| Crystal | Space group | Case | Theory | Result | experimental value |
|---|---|---|---|---|---|
| CH4N2S | P21/c | at 4 GPa | HSE06+D3 | unit cell dimension a 3.672 Å; b lattice parameter 6.587 Å; lattice parameter c 13.04 Å; mass density 1.608 g/cm³; ⟨d_NN⟩ 1.138 Å; minimum first-shell distance around S 1.613 Å | CH4N2S (P21/c): a = 4.237, b = 7.145, c = 13.009 Å (300 K, synchrotron X-ray powder diffraction, on the paper's own axes); CH4N2S (P21/c) at ambient pressure: density = 1305 kg/m³ (293 K) |
| Hf2SnV2S10 | P-3m1 | at the lattice parameters of Hf2SnV2Se10 | HSEsol | largest atomic spin magnetic moment 1.253 Bohr magnetons | - |
| CaSnO3 | R-3 | -1.5% equibiaxial strain in (0001) | r²SCAN | calculated smallest valence-to-conduction band gap at the same k-point 4.231 eV | - |
| SrIrNi | Imma | -0.8% [100] uniaxial strain | LDA | density of states within about 0.2 eV of the Fermi energy 0.723 states/eV per atom | - |
| C4H8N2OS | P2_1/c | at a pressure of 2 GPa | HSE06+D3(BJ) | calculated band gap 3.98 eV | - |
| ZrSn3S5Te3 | P3m1 | - | LDA | calculated band gap 0.00 eV | - |
| Ba2LaTaO6 | R-3 | +0.75% uniaxial strain along [1-100] | MACE-MPA-0 (machine-learned potential) | strain energy -0.434 meV atom⁻¹; longitudinal stress in uniaxial tension (+) or compression (−) 0.573 GPa | - |
| Sb2RuFeO6 | Cm | -4.5% uniaxial strain along [100] | GGA-PBEsol | V/N 12.7 A^3/atom | - |
| KLiTlP | R3m | - | PBEsol+D3(BJ) | θ_D^el 209.9 K | - |
| Ca4Mg4Si3Ge | I4mm | +1% equibiaxial strain in (001) | GGA-PBEsol | strain energy 1.282 meV atom⁻¹; half-trace of the in-plane stress tensor (compression negative) 0.942 GPa | - |
| Ir6Ge2Si | P-62m | on the lattice of Ni6Ge2Si | GGA-PBEsol | density of states within about 0.2 eV of the Fermi energy 0.950 states/eV per atom; elastic stiffness constant C11 718.5 GPa; elastic stiffness constant C12 686.4 GPa; elastic stiffness constant C13 878.6 GPa; elastic stiffness constant C33 232.6 GPa; elastic stiffness constant C44 242.1 GPa | - |
| ZrTa2Fe3 | P4/mmm | - | GGA-PBEsol | M_orb for the most magnetic atomic species 0.022 Bohr magnetons; Hill-averaged Poisson ratio 0.357; polycrystalline longitudinal sound velocity 4.971 km s⁻¹; transverse sound velocity v_t of the polycrystalline aggregate 2.343 km s⁻¹; θ_D^el 323.0 K | - |
| NaCl-type InTe | - | -2% [110] uniaxial strain | r²SCAN | mass density 6.699 g/cm³; ⟨d_NN⟩ 3.096 Å; minimum first-shell distance around Te 3.096 Å; maximum distance from Te to its first-shell neighbors 3.136 Å; average strain perpendicular to the loading direction 0.679 % | unstrained InTe (I4/mcm): density = 6.29 g/cm³ (298 K) |
| PdAlCl6 | P-1 | - | r²SCAN | ΔH_f -1.02 eV atom⁻¹ | - |
| Cs3ScF6 | Fm-3m | at the lattice parameters of Rb3ScF6 | HSE | optical absorption threshold at 10 per micron 9.717 eV; R(589 nm) 4.123 %; index of refraction at 589 nm 1.510; imaginary part of the refractive index at 589 nm 0.000; index of refraction at 193 nm 1.609; imaginary part of the refractive index at 193 nm 0.000 | - |
| Ti3Cu4 | I4/mmm | -1.2% equibiaxial strain in (001) | r²SCAN | total magnetic moment per atom 0.07 μB per atom | - |